Li2In2SiSe6 (No. 9); r2SCAN+D3; average volume per atom: 25.1 Å³/atom [measured: volume = 25.07 Å³/atom (296 K, diffraction)]
La2O2Te (No. 139); vdW-DF2; average volume per atom: 24.2 Å³/atom [measured: volume = 22.13 Å³/atom (diffraction)]
MoPt (Pmma); rVV10; average volume per atom: 15.8 Å³/atom
LaOBr (No. 129); BEEF-vdW; average volume per atom: 24.5 Å³/atom [measured: volume = 21.07 Å³/atom (diffraction)]